[B3LYP] chalcopyrite AgAlS₂: ΔH_f = -1.04 eV atom⁻¹
[r²SCANh, of the electrons alone, at long wavelengths] NaGaGe2O6 [C2/c]: Δn = 0.017, refractive index (RI) = 1.777
[r²SCAN with independent particles and HSE06's gap, at long wavelengths] rubidium hafnium oxide Rb₂HfO₃ [Cmcm, No. 63], gap: HSE06, wavelength: 589, thickness: 500: static refractive index in the independent-particle approximation = 1.749, IPA birefringence Δn(0) in the static limit = 0.044
[evGW0 from r²SCAN] beta-ZnP₂: lowest direct quasiparticle bandgap at the evGW₀ level = 1.66 eV; vs observed: band gap = 1.6 eV (beta, monoclinic, exciton optical spectroscopy)
[r²SCAN+rVV10] Ag2SnTe2S [Cmc21]: ΔH_f = -0.16 eV atom⁻¹
[PBEsol] barium tin sulfide BaSnS₃ [Pnma, No. 62], temperature: 300: κ_L in the highest-conductivity direction (BTE, PBEsol, 300 K) = 3.47 W m-1 K-1, directionally averaged isotopically pure lattice thermal conductivity κ_lat at 300 K from the Boltzmann transport equation with the PBEsol functional = 2.45 W m-1 K-1, four-phonon scattering fraction for heat-carrying phonons at 300 K (BTE, PBEsol) = 5.0 %, thermal-conductivity-weighted median phonon mean free path Λ_50 at 300 K (Boltzmann transport, PBEsol) = 26.4 nm, PBEsol lattice thermal conductivity κ_a at T = 300 K from the Peierls–Boltzmann equation = 1.86 W m-1 K-1, κ_L along b at 300 K (BTE, PBEsol) = 3.47 W m-1 K-1
[G0W0@r²SCAN] ordered HgSe₀.₅S₀.₅ [P4̄m2, No. 115]: reduction in band dispersion at E_F by G₀W₀ corrections to r²SCAN = -14 %, occupied band width W_occ (G0W0 starting from r²SCAN) = 7.77 eV, quasiparticle renormalization factor Z at E_F from G₀W₀ on top of r²SCAN = 0.677
[r2SCAN] manganese iron silicide Mn₃Fe₂Si₃ [P6₃/mcm, No. 193]: mass per unit volume = 6.15 g/cm^3, decomposition energy (negative if stable) = -14 meV per atom, cohesion energy = 4.49 eV atom⁻¹, total density of states (TDOS) at E_F = 0.39 per eV per atom
[HSE06] scandium beryllium arsenide ScBe₃As₃ [R3̄, No. 148]: calculated band gap = 0.47 eV
[r2SCAN] zinc indium tin arsenide ZnIn₂SnAs₄ [I4̄2m, No. 121]: magnetization M = 0.00 μB/atom
[r2SCAN] scandium aluminum boride Sc₂AlB₆ [Pbam, No. 55]: shear modulus = 181 GPa, Young's modulus E = 416 GPa
[r2SCAN] NaNiIO6 [P312]: B_0 = 70 GPa
[linear response in r²SCAN] PaCu2In [Fm-3m]: dimensionless e-ph coupling constant = 0.23
[Boltzmann equation in r²SCAN] ordered Mg₀.₂₅Zn₀.₇₅Se [P4̄3m, No. 215]: fraction of the phonon thermal conductivity carried by interband tunneling at 300 K (r2SCAN BTE) = 1.57 %, max/min LTC anisotropy at 300 K (DFT-r2SCAN + BTE) = 1.00, r2SCAN BTE phonon thermal conductivity κ_ph in the direction of poorest heat conduction at 300 K = 13.24 W m-1 K-1, mean phonon Γ/ω at 300 K (r2SCAN BTE) = 0.78 %, Tr(κ_L)/3 (r2SCAN, T = 300 K) = 13.2 W m-1 K-1
[r²SCAN+rVV10] wurtz-stannite Cu₂ZnSiS₄, (010) slab: ionization energy = 5.11 eV
[r²SCAN+U] strontium copper oxide SrCu₂O₂ [I4₁/amd, No. 141]: ΔH_f = -1.61 eV atom⁻¹